DFT results

PBEsol run on Cs3Ag3As2 (R-3m) finished: lowest zone-centre optic mode frequency (negative when imaginary) = 38.85 cm^-1, mean electronic dielectric constant ε∞ = 7.511, long-wavelength index of refraction (isotropic average) = 2.741
optB88-vdW run on YAgAs (P-6m2) finished: theoretical band gap Eg = 0.00 eV
LDA run on Ta3TeS (Cmcm) finished: density of states N(E) averaged over approximately EF ± 0.4 eV = 0.600 states/eV per atom
HSE06 run on Si2S3O (C2) finished: unit cell dimension a = 9.647 Å, lattice parameter b = 5.703 Å, c-axis length = 5.264 Å, density ρ = 2.234 g cm⁻³, ⟨dNN⟩ = 1.878 Å, β (conventional cell) = 120.2 deg
PBEsol run on BeZn5S6 (P3m1) finished: lowest zone-centre optic mode frequency (negative when imaginary) = 44.34 cm^-1, mean electronic dielectric constant ε∞ = 5.905, long-wavelength index of refraction (isotropic average) = 2.430, birefringence (ne − no) = 0.042
r2SCAN run on Mg2ZrPd (P4/mmm) finished: formation energy = -0.30 eV atom⁻¹
TASK run on ZnGa2Se4 (P-42m) finished: theoretical smallest direct gap = 2.405 eV; vs observed: ZnGa2Se4 (defective stannite, I-42m): band gap = 2.32 eV (single crystal, 298 K, optical absorption)
r²SCAN+rVV10 run on Sc2Se2Te (R-3m) finished: electron effective mass = 0.74 m_0
r²SCAN+SOC run on PbHgSTe (Pmm2) finished: direction-averaged hole mass mh (harmonic mean) = 0.729 m_0
PET-MAD-S 1.6 (machine-learned potential) run on KAgZrF6 (P312), at 5 GPa finished: average volume per atom = 15.6 Å³/atom
LDA run on CoPtSe4 (P2/m), uniaxial strain ∥ [010]: -1.5% finished: density of states N(E) averaged over approximately EF ± 0.2 eV = 0.374 states/eV per atom
HSE06+D3 run on Mo2WSe6 (Cm), at a pressure of 1 GPa finished: average volume per atom = 19.6 Å³/atom
PET-OMat-S (machine-learned potential) run on YFe2GeSi (I4mm) (remark: without LO-TO splitting) finished: top zone-centre optical mode = 414 cm^-1
r²SCAN+D3(BJ) run on HfSnS2Se2 (Cm), uniaxial strain ∥ [001]: -1.5% finished: unit cell dimension a = 13.70 Å, lattice parameter b = 3.721 Å, c-axis length = 6.419 Å, density ρ = 5.896 g cm⁻³, ⟨dNN⟩ = 2.577 Å, minimum first-shell coordination distance d_min of Sn = 2.600 Å
r2SCAN run on InGa2AlN2As2 (Pm), at the lattice parameters of InGa2AlN2P2 finished: theoretical band gap Eg = 0.00 eV
PET-OMAD-S+D3(BJ) (machine-learned potential) run on InGa2Al3As6 (P3m1), +3% biaxial strain in the (0001) plane finished: average volume per atom = 24.0 Å³/atom